Computed values

Compound, Symmetry, System, Theory, Remark, Result, experimental value
WMoGeSi3, "P4mm, no. 99", -, LDA, -, density of states within about 0.2 eV of the Fermi level 0.117 states/eV per atom, -
GaAl3P4, "Pmm2, no. 25", "+1.5% biaxial strain in the (100) plane, other dimensions held", PBEsol, -, mean distance to the nearest neighbour 2.384 Å; shortest distance from Ga to its first shell of neighbours 2.381 Å; longest distance from Ga to its first shell of neighbours 2.391 Å, -
Kr, "Fm-3m, no. 225", -, PET-OMAD-S+D3(BJ) (machine-learned potential), -, volume 137.7 Å³ per atom, -
Li2Ta2SeTe3, "P3m1, no. 156", at 1 GPa, r²SCAN, -, volume 21.2 Å³ per atom, -
half-Heusler MnPtSn, F-43m, -, PBEsol, -, volume 19.1 Å³ per atom, volume = 20.48 Å³/atom (diffraction)
NbLi7, "Fm-3m, no. 225", -, HSE06, -, energy of formation 0.51 eV per atom, -
rutile SnO2, -, -, vdW-DF-cx, doubtful: it includes the strain energy of another functional's geometry, energy relative to the Pbcn structure -11.23 meV/atom, -
Nb2GaC MAX phase, -, -1% uniaxial strain along [0001], HISS+SOC, -, volume 14.1 Å³ per atom, -
TaNi7, "I4/mmm, no. 139", on the lattice of TaPd7, PBEsol, doubtful, net moment 0.16 μB per atom, -
Hf2ZrSeTe5, "P3m1, no. 156", -, r²SCAN+D3(BJ), -, energy of formation -1.10 eV per atom, -
Mo5Ge3, "I4/mcm, no. 140", "+1.5% uniaxial strain along [001], other dimensions held", HISS, -, density of states within about 0.4 eV of the Fermi level 0.488 states/eV per atom, -
Pd3Ag2Pb, Cmmm, -, PBEsol, -, density of states within about 0.2 eV of the Fermi level 0.276 states/eV per atom; shear modulus (Hill average) 45.09 GPa; Young's modulus (Hill average) 122.3 GPa; Poisson's ratio (Hill average) 0.356; longitudinal speed of sound in a polycrystal 4.038 km/s; transverse speed of sound in a polycrystal 1.908 km/s, -
Pb3CdBi, "P2_1/m, no. 11", on the lattice of In3CdBi, PBEsol, -, elastic Debye temperature 126.8 K, -
Ba2FeF6, I4/mmm, spins alternating (001) planes, PBEsol, -, density of states within about 0.4 eV of the Fermi level 0.369 states/eV per atom; largest spin moment on one atom 3.527 μB; energy relative to the ferromagnetic start -1.23 meV per Fe atom, "Ba2FeF6 (I4/mmm): ordered moment = 3.46 μB (for Fe, 4.2 K)"
Zr4PdNi, "I422, no. 97", -, optB88-vdW, -, volume 19.2 Å³ per atom, -
Cu2ZnSnO4, "P1, no. 1", -, SevenNet-0 (machine-learned potential), -, transverse speed of sound in a polycrystal 2.165 km/s; elastic Debye temperature 309.9 K, -
InAlPSb, "P2_1/m, no. 11", +2% biaxial strain in the (001) plane, r²SCAN, -, volume 23.5 Å³ per atom, -
TiMo2Ni, "R-3m, no. 166", -, PBEsol, -, energy of formation 0.22 eV per atom, -
Cd2In2O5, "R3m, no. 160", -, HSE06, -, calculated smallest direct gap 1.596 eV, -
C4H4GaI3N2, "P-1, no. 2", -3.6% biaxial strain in the (010) plane, rVV10, doubtful, mean electron mass 2.59 electron masses, -
Zr3TaSe8, R-3m, -, rVV10, -, density of states within about 0.4 eV of the Fermi level 0.346 states/eV per atom, -
Ni2AuAl, "F-43m, no. 216", on the lattice of Ni2AuSn, PBEsol, -, net moment 0.00 μB per atom, -
W4MoGe3, "I4/mcm, no. 140", -, PBEsol, -, density of states within about 0.4 eV of the Fermi level 0.600 states/eV per atom; shear modulus (Hill average) 104.1 GPa; Young's modulus (Hill average) 274.8 GPa; elastic constant C11 417.2 GPa; elastic constant C12 204.9 GPa; elastic constant C13 168.0 GPa, -
Si4Ge7C5, Pm, -, PET-OMat-S (machine-learned potential), -, volume 16.2 Å³ per atom, -
FeGaO4, "I4_1md, no. 109", "+1.6% biaxial strain in the (001) plane, other dimensions held", r²SCAN, -, mean distance to the nearest neighbour 1.842 Å; shortest distance from Ga to its first shell of neighbours 1.960 Å; longest distance from Ga to its first shell of neighbours 1.966 Å, -
Y4SiO8, "C2/m, no. 12", at 1.5 GPa, r²SCAN, -, lattice constant a 13.66 Å; lattice constant b 3.318 Å; lattice constant c 9.802 Å; density 4.832 g/cm³; mean distance to the nearest neighbour 2.021 Å; shortest distance from Y to its first shell of neighbours 2.121 Å, -
TiSeS, P-4m2, -, rev-vdW-DF2, -, bulk modulus 21 GPa, -
Hf3Pd2Al3, "P-62m, no. 189", -, r²SCAN+SOC, -, energy of formation -0.56 eV per atom, -
Ca2GeTe4, P21/m, -, PBEsol, without LO-TO splitting, top optical phonon 234 cm⁻¹, -
CBr2Se4, "Pna2_1, no. 33", "+1.5% uniaxial strain along [010], other dimensions held", r²SCAN+D3(BJ), doubtful: it relaxed to a cell whose proportions differ from the given one's by over 8%, mean electron mass 0.53 electron masses, -
AgAuCl4, "C2/m, no. 12", on the lattice of AgAuBr4, rev-vdW-DF2, -, calculated smallest direct gap 1.028 eV, -
Fe6C3N2, "R-3m, no. 166", at 6 GPa, r²SCAN, -, volume 8.8 Å³ per atom, -